First-principles data

Cu2MgV2O8 (space group #14)
functional: r²SCAN
G: 45.9 GPa
modulus of elasticity: 120 GPa
Poisson's coefficient ν: 0.30
ρ: 4.12 g/cc
incompressibility K: 98.8 GPa
AU: 0.53

chalcopyrite ZnGeSb2
functional: r2SCAN+rVV10
G: 32.2 GPa
modulus of elasticity: 80.9 GPa
Poisson's coefficient ν: 0.26
ρ: 5.65 g/cc
incompressibility K: 55.4 GPa
AU: 0.50

Ti2TaAl (space group #123)
functional: r²SCAN
G: 54.9 GPa
modulus of elasticity: 143 GPa
Poisson's coefficient ν: 0.30
ρ: 7.42 g/cc
incompressibility K: 121 GPa
AU: 2.3

CaLaFeCrO6 (space group #7)
functional: r2SCAN+U
G: 92.8 GPa
modulus of elasticity: 239 GPa
Poisson's coefficient ν: 0.29
ρ: 5.59 g/cc
incompressibility K: 185 GPa
AU: 0.04

ScCoRuAl (space group #216)
functional: r²SCAN
G: 67.5 GPa
modulus of elasticity: 173 GPa
Poisson's coefficient ν: 0.28
ρ: 6.80 g/cc
incompressibility K: 131 GPa
AU: 0.07

KYP4O12 (potassium yttrium polyphosphate) (space group #15)
functional: r²SCAN
G: 32.0 GPa
modulus of elasticity: 75.0 GPa
Poisson's coefficient ν: 0.17
ρ: 3.14 g/cc
incompressibility K: 36.7 GPa
AU: 0.51

CaIrZnGa (space group #36)
functional: r²SCAN
G: 27.9 GPa
modulus of elasticity: 72.5 GPa
Poisson's coefficient ν: 0.30
ρ: 7.98 g/cc
incompressibility K: 55.5 GPa
AU: 0.97

CuMgPdO4 (space group #74)
functional: r²SCAN
G: 48.8 GPa
modulus of elasticity: 133 GPa
Poisson's coefficient ν: 0.36
ρ: 5.55 g/cc
incompressibility K: 156 GPa
AU: 1.1

CaCuCrSe3 (space group P21/m)
functional: r²SCAN
G: 30.5 GPa
modulus of elasticity: 78.1 GPa
Poisson's coefficient ν: 0.28
ρ: 5.30 g/cc
incompressibility K: 57.0 GPa
AU: 1.1

ordered Zr0.5Ti0.5O2 (space group #13)
functional: r²SCAN
G: 87.1 GPa
modulus of elasticity: 228 GPa
Poisson's coefficient ν: 0.31
ρ: 5.30 g/cc
incompressibility K: 186 GPa
AU: 0.95
experiment: Zr0.5Ti0.5O2 (alloy, Pbcn): Young's modulus 161 GPa (impulse excitation on ceramics of several porosities); Zr0.5Ti0.5O2 (columbite-type (alpha-PbO2), disordered cations, Pbcn): bulk modulus 144 GPa (ceramic, 300 K, high-pressure x-ray diffraction); Zr0.5Ti0.5O2 (orthorhombic, Pbcn): density 5.15 g/cm³ (theoretical density from unit cell)

Ba5Pt2O9 (space group P321)
functional: r²SCAN
G: 35.1 GPa
modulus of elasticity: 92.7 GPa
Poisson's coefficient ν: 0.32
ρ: 7.58 g/cc
incompressibility K: 84.8 GPa
AU: 0.39

η-carbide Nb4Ni2C
functional: r²SCAN
G: 97.3 GPa
modulus of elasticity: 254 GPa
Poisson's coefficient ν: 0.31
ρ: 8.40 g/cc
incompressibility K: 220 GPa
AU: 0.00

Ba(OH)Cl (space group Pnma)
functional: r²SCAN
G: 13.4 GPa
modulus of elasticity: 36.3 GPa
Poisson's coefficient ν: 0.35
ρ: 4.34 g/cc
incompressibility K: 39.0 GPa
AU: 5.9

SrRhSi (space group #198)
functional: r²SCAN
G: 11.6 GPa
modulus of elasticity: 33.3 GPa
Poisson's coefficient ν: 0.43
ρ: 5.36 g/cc
incompressibility K: 81.3 GPa
AU: 0.96

W2CrRh9 (space group #123)
functional: r²SCAN
G: 163 GPa
modulus of elasticity: 408 GPa
Poisson's coefficient ν: 0.25
ρ: 13.3 g/cc
incompressibility K: 273 GPa
AU: 0.28

AuNb2S6 (space group #12)
functional: r2SCAN+rVV10
G: 26.5 GPa
modulus of elasticity: 66.8 GPa
Poisson's coefficient ν: 0.26
ρ: 5.35 g/cc
incompressibility K: 33.9 GPa
AU: 4.9

Mn2Co5SiB2 (space group #127)
functional: r²SCAN
G: 132 GPa
modulus of elasticity: 334 GPa
Poisson's coefficient ν: 0.26
ρ: 7.66 g/cc
incompressibility K: 235 GPa
AU: 0.29

La4Co (space group #141)
functional: r²SCAN
G: 13.5 GPa
modulus of elasticity: 35.1 GPa
Poisson's coefficient ν: 0.30
ρ: 6.20 g/cc
incompressibility K: 29.5 GPa
AU: 0.10

MgZnSnO4 (space group #74)
functional: r²SCAN
G: 75.5 GPa
modulus of elasticity: 195 GPa
Poisson's coefficient ν: 0.29
ρ: 5.64 g/cc
incompressibility K: 154 GPa
AU: 0.49

Ti3Co4As4 (space group #6)
functional: r²SCAN
G: 70.4 GPa
modulus of elasticity: 182 GPa
Poisson's coefficient ν: 0.29
ρ: 7.16 g/cc
incompressibility K: 146 GPa
AU: 0.12

Y2Ru2Si2C (space group C2/m)
functional: r²SCAN
G: 77.7 GPa
modulus of elasticity: 196 GPa
Poisson's coefficient ν: 0.26
ρ: 6.34 g/cc
incompressibility K: 137 GPa
AU: 0.38

MnIr4Al3 (space group Pmmm)
functional: r²SCAN
G: 127 GPa
modulus of elasticity: 324 GPa
Poisson's coefficient ν: 0.28
ρ: 13.9 g/cc
incompressibility K: 241 GPa
AU: 0.23

La2Ga6Al (space group #164)
functional: r²SCAN
G: 47.2 GPa
modulus of elasticity: 117 GPa
Poisson's coefficient ν: 0.24
ρ: 6.50 g/cc
incompressibility K: 73.3 GPa
AU: 0.32

L12 PdCu3 (space group #221)
functional: r²SCAN
G: 52.2 GPa
modulus of elasticity: 142 GPa
Poisson's coefficient ν: 0.36
ρ: 9.96 g/cc
incompressibility K: 169 GPa
AU: 1.4

Sc3Cu2Zn3 (space group #189)
functional: r²SCAN
G: 38.3 GPa
modulus of elasticity: 100 GPa
Poisson's coefficient ν: 0.31
ρ: 5.54 g/cc
incompressibility K: 87.7 GPa
AU: 0.33

La6AlBi (space group #123)
functional: r²SCAN
G: 20.4 GPa
modulus of elasticity: 52.6 GPa
Poisson's coefficient ν: 0.29
ρ: 6.96 g/cc
incompressibility K: 41.4 GPa
AU: 0.82

Co3Ni8 (space group C2/m)
functional: r²SCAN
G: 102 GPa
modulus of elasticity: 265 GPa
Poisson's coefficient ν: 0.30
ρ: 9.23 g/cc
incompressibility K: 221 GPa
AU: 1.8

ScNiPdAu (space group #119)
functional: r²SCAN
G: 56.6 GPa
modulus of elasticity: 151 GPa
Poisson's coefficient ν: 0.34
ρ: 11 g/cc
incompressibility K: 154 GPa
AU: 0.73

Ba6Ir2Au (space group #162)
functional: r²SCAN
G: 8.8 GPa
modulus of elasticity: 23.2 GPa
Poisson's coefficient ν: 0.32
ρ: 5.93 g/cc
incompressibility K: 20.7 GPa
AU: 0.19

ordered AuIn0.5Ga0.5 (space group #11)
functional: r²SCAN
G: 25.8 GPa
modulus of elasticity: 70.6 GPa
Poisson's coefficient ν: 0.37
ρ: 12.2 g/cc
incompressibility K: 88.4 GPa
AU: 1.7

FeVF6 (space group #148)
functional: r2SCAN+U
G: 38.2 GPa
modulus of elasticity: 80.5 GPa
Poisson's coefficient ν: 0.05
ρ: 3.66 g/cc
incompressibility K: 24.2 GPa
AU: 3.6

NbIr (space group #51)
functional: r²SCAN
G: 92.7 GPa
modulus of elasticity: 250 GPa
Poisson's coefficient ν: 0.35
ρ: 14.9 g/cc
incompressibility K: 272 GPa
AU: 0.53
experiment: NbIr (L1_0, P4/mmm): Young's modulus 268 GPa, density 15.2 g/cm³; NbIr (CuAu type, P4/mmm): bulk modulus 301 GPa